Simulation summary

| crystal | symmetry | case | expt. | functional | remark | result |
|---|---|---|---|---|---|---|
| CoPd5 | Cmmm | spins 120° spiral | - | DFT (LDA) | doubtful | energy relative to the state initialized with parallel spins 130.7 meV per Co atom |
| Zr-Sc-Fe-Cu compound Zr₂ScFe₂Cu | No. 107 | +3.6% equibiaxial strain in (110), other strain components zero | - | GAM | - | average DOS within approximately ±0.4 eV of the Fermi level 0.875 states/eV per atom |
| palladium copper silicide (PdCu₂Si) | No. 38 | - | - | WC | doubtful: it includes the strain energy of another functional's geometry | relative total energy (I4/mmm phase taken as zero) 20.85 meV per atom |
| NbSn2S6 | C2/m | - | - | r²SCAN+D3(BJ) | - | formation enthalpy -0.74 eV/atom |
| CuLiPb₂S₂F₂ | No. 115 | under biaxial strain of -2.4% in the (001) plane | - | hybrid DFT (HSE06) | - | strain perpendicular to the (001) plane 2.532 % |
| Hf3Cu2AgS8 | R-3m | - | - | MS-B86bl | - | computed VBM–CBM gap 0.00 eV |
| hafnium palladium antimonide (HfPdSb) | No. 189 | - | - | hybrid DFT (HSE06) | - | computed VBM–CBM gap 0.00 eV |
| Hf-Mn-Rh compound Hf₅MnRh₄ | No. 123 | - | - | r²SCAN+rVV10 | - | volume 16.7 Å3/atom |
| lithium tin iodide (Li₂SnI₄) | No. 1 | ordering with P1 symmetry, 38% of pairs unlike | - | DFT (r2SCAN) | doubtful: it includes the strain energy of another functional's geometry | formation enthalpy -1.12 eV/atom |
| hexagonal WC | - | uniaxially strained by +2.4% along [1-100] | unstrained WC (P-6m2): band gap = 0 eV (a metal, no gap) | DFT (r2SCAN) | - | computed VBM–CBM gap 0.00 eV |
| platinum niobium sulfide (PtNb₂S₆) | No. 12 | at a pressure of 1.5 GPa | - | GFN1-xTB (tight binding) | doubtful: it relaxed to a cell whose proportions differ from the given one's by over 8% | volume 15.6 Å3/atom |
| AsS₂ | No. 12 | uniaxially strained by +2% along [010] | - | HSE06+D3 | - | computed minimum direct energy gap 2.261 eV; hole effective mass (harmonic mean over directions) 0.398 m_e; strain energy per atom 2.269 meV per atom; stress along the uniaxial loading direction (positive for tension) 1.578 GPa |
| Ga2SeS | Cm | -3% uniaxial strain along [100] | - | HSE06+D3 | - | computed minimum direct energy gap 2.611 eV; strain energy per atom 4.965 meV per atom; stress along the uniaxial loading direction (positive for tension) -2.096 GPa |
| ordered Hf₀.₅Ti₀.₅Si₂ | No. 22 | under biaxial strain of +2.4% in the (001) plane | - | DFT (PBEsol) | - | computed VBM–CBM gap 0.00 eV |
| copper mercury aluminum telluride (CuHg₂AlTe₄) | No. 31 | - | - | DFT (r2SCAN) | - | computed minimum direct energy gap 0.480 eV |
| Y-Ir-Zn compound Y₃IrZn₂ | No. 123 | - | - | hybrid DFT (HSE06) | doubtful: it includes the strain energy of another functional's geometry | formation enthalpy -0.61 eV/atom |
| BiSnCaBaO₆ | No. 216 | cell parameters taken from BaSrSnBiO₆ | - | rSCAN | - | computed VBM–CBM gap 0.00 eV |
| Fe-Mn compound Fe₂Mn | No. 164 | - | - | hybrid DFT (HSE06) | - | computed VBM–CBM gap 0.00 eV |
| silver tin antimonide (AgSn₂Sb) | No. 166 | under biaxial strain of -0.5% in the (0001) plane | - | MACE-MPA-0 (machine-learned potential) | - | volume 26.8 Å3/atom |
| lutetium aluminum oxide (Lu₃AlO₆) | No. 36 | - | - | DFT (r2SCAN) | - | volume 12.4 Å3/atom |
| Ga₂NAs | No. 160 | under biaxial strain of -0.8% in the (0001) plane | - | DFT (PBEsol) | - | computed VBM–CBM gap 0.00 eV |
| Mg-Y compound Mg₅Y | No. 123 | - | - | DFT (r2SCAN) | - | volume 24.0 Å3/atom |
| Au-Li compound Au₅Li | No. 189 | - | - | PET-OMat-S (machine-learned potential) | - | stiffness matrix element C44 19.09 GPa; isotropic Poisson ratio (VRH) 0.411; polycrystalline longitudinal sound velocity 2.924 km s⁻¹; transverse sound velocity vt of the polycrystalline aggregate 1.135 km s⁻¹; ΘD (elastic) 148.0 K |
| Sr₂Ca₂SiGe | No. 115 | - | - | AK13 | - | ε∞ (isotropic average) 7.957; zero-frequency electronic refractive index (directional average) 2.821 |
| MnAsSiO | No. 51 | - | - | DFT (r2SCAN) | not the ground state; doubtful: it relaxed to a cell whose proportions differ from the given one's by over 8% | formation enthalpy -0.64 eV/atom |
| FeGeAl | I4mm | - | - | DFT (r2SCAN) | - | polycrystalline longitudinal sound velocity 6.413 km s⁻¹; transverse sound velocity vt of the polycrystalline aggregate 3.676 km s⁻¹; ΘD (elastic) 517.7 K |
| NbAu2Zn | Fm-3m | on the lattice of NbRh2Zn | - | LAK | - | average DOS within approximately ±0.2 eV of the Fermi level 0.472 states/eV per atom; Fermi velocity averaged over the Fermi surface 4.939 10⁵ m/s |
| PdS₂F₆ | No. 2 | - | - | hybrid DFT (HSE06) | - | computed VBM–CBM gap 3.51 eV |
| FeCo4Mn | P6/mmm | - | - | DFT (PBEsol) | without LO-TO splitting | highest Γ-point phonon frequency 325 cm-1 |
| hafnium carbide (HfC) | No. 225 | cell parameters taken from TiC | - | DFT (PBEsol) | - | average DOS within approximately ±0.2 eV of the Fermi level 0.124 states/eV per atom |
| La-Y-Rh-In compound LaYRh₂In₄ | No. 12 | - | - | DFT (r2SCAN) | doubtful | distance from rhodium to the closest atom in its first coordination shell 2.702 Å; longest Rh bond length in the first coordination shell 3.244 Å |
| Cu2HgSnS4 | I-42m | -3% biaxial strain in the (001) plane, other dimensions held | unstrained Cu2HgSnS4 (I-42m): band gap = 0.83 eV (powder, UV/Vis/NIR diffuse reflectance) | hybrid DFT (HSE06) | - | computed VBM–CBM gap 0.93 eV |